When the strontium cadmium oxide SrCdO2 (R-3m) is calculated with r²SCAN, the elastic stiffness constant C33 is 174.8 GPa, the elastic stiffness constant C44 is 46.35 GPa, the Poisson's ratio (Voigt–Reuss–Hill average) is 0.329, the longitudinal wave speed cL in a polycrystal is 5.222 km/s, the transverse sound velocity vt of the polycrystalline aggregate is 2.635 km/s and the ΘD (elastic) is 356.8 K.
We ran MACE-MPA-0 (machine-learned potential) on the sodium lithium rhodium chloride Na2LiRhCl6 (R3) and found that its V/N is 24.9 Å³ per atom.
We ran DFT-LDA on the copper bromide CuBr3 (C2/m) and found that its V/N is 23.3 Å³ per atom.
When the magnesium hafnium fluoride MgHfF6 (C2/m) is calculated with GGA-PBEsol (remark: without LO-TO splitting), the maximum zone-center phonon frequency (no LO-TO splitting) is 655 cm⁻¹.
We ran GGA-PBEsol on YTiWIr2 intermetallic (I-4m2) and found that its ρ(300 K) is 24.3 μΩ cm.
When Ni3InSn2 intermetallic (P6/mmm) (+3% biaxial strain in the (0001) plane) is calculated with r²SCAN, the ε⊥ (normal to the (0001) plane) is -1.689 %.
When LaNiBi intermetallic (F-43m) (+3.6% shear strain between [001] and [110]) is calculated with PBEsol+DMFT, the calculated Eg is 0.21 eV.
We ran r²SCAN on HfTi2Te3H6 (Cm) and found that its volumetric mass density is 7.142 g cm⁻³, its ⟨dNN⟩ is 2.134 Å, its unit-cell edge length a is 6.008 Å, its lattice parameter b is 10.46 Å, its cell length c is 5.307 Å and its conventional unit-cell parameter β is 112.4 °.
We ran r²SCAN on Co4FeNi3 intermetallic (Im-3m) and found that its V/N is 11.0 Å³ per atom.
We ran PET-OMat-S (machine-learned potential) on ordered LaTa1.5Nb0.5Ru3 (I4mm) and found that its bulk modulus B is 151 GPa.
We ran PBEsol+U on kagome-staircase nickel orthovanadate and found that its net spin moment is 0.46 Bohr magnetons per atom.
We ran HSE12 on the calcium yttrium titanium oxide CaY2TiO6 (R3) and found that its calculated lowest direct band-gap energy E_dir is 5.886 eV.
We ran HSE on ordered CuAlS0.5Se1.5 (C2) and found that its lowest q = 0 optical phonon frequency ν_opt (minus sign if imaginary) is 64.94 cm⁻¹.
When YInO3 (Pnma) (+1.5% biaxial strain in the (001) plane) is calculated with r²SCAN, the V/N is 13.1 Å³ per atom. Measurements on unstrained YInO3 (P63cm) find a volume of 13.86 Å³/atom (diffraction).
We ran HSE on ordered Mg0.5Cd0.5Be2Te3 (P3) and found that its calculated Eg is 2.87 eV.
We ran MACE-MPA-0 (machine-learned potential) on La2YO3 (P-3m1) and found that its V/N is 15.9 Å³ per atom.
We ran r²SCAN on AlB2P2As (I-4m2) (+3% biaxial strain in the (100) plane) and found that its cell length c is 15.67 Å, its volumetric mass density is 3.235 g cm⁻³, its ⟨dNN⟩ is 2.119 Å, its shortest center-to-vertex distance in the Al coordination polyhedron is 2.334 Å, its distance from Al to its farthest first-shell neighbor is 2.359 Å and its ε⊥ (normal to the (100) plane) is -0.941 %.
When Al5N2As3 (R3m) is calculated with GGA-PBEsol, the DOS within ~0.2 eV of EF is 0.106 states/eV per atom.
When In4NP2Sb (P3m1) is calculated with r²SCAN (remark: without LO-TO splitting), the maximum zone-center phonon frequency (no LO-TO splitting) is 518 cm⁻¹.
We ran PET-OMAD-S (machine-learned potential) on VW2C2N (Amm2) and found that its lowest q = 0 optical phonon frequency ν_opt (minus sign if imaginary) is 203.2 cm⁻¹.
When Ag2Rh3Zn intermetallic (P4/mmm) is calculated with PET-OMat-S (machine-learned potential), the Voigt–Reuss–Hill shear modulus is 49.97 GPa, the polycrystalline Young's modulus (Hill) is 134.6 GPa, the elastic stiffness constant C11 is 213.9 GPa, the elastic stiffness constant C12 is 105.7 GPa, the elastic stiffness constant C13 is 129.5 GPa and the elastic stiffness constant C33 is 166.4 GPa.
We ran r2SCAN+rVV10 on SrMgTiPt2 intermetallic (I-4m2) and found that its DOS within ~0.2 eV of EF is 0.794 states/eV per atom.
We ran HSE on VWSi2C4 (P3m1) (remark: without LO-TO splitting) and found that its maximum zone-center phonon frequency (no LO-TO splitting) is 864 cm⁻¹.
We ran mBEEF on Ba2GaVO6 (Fm-3m) and found that its formation energy per atom is -2.71 eV atom⁻¹.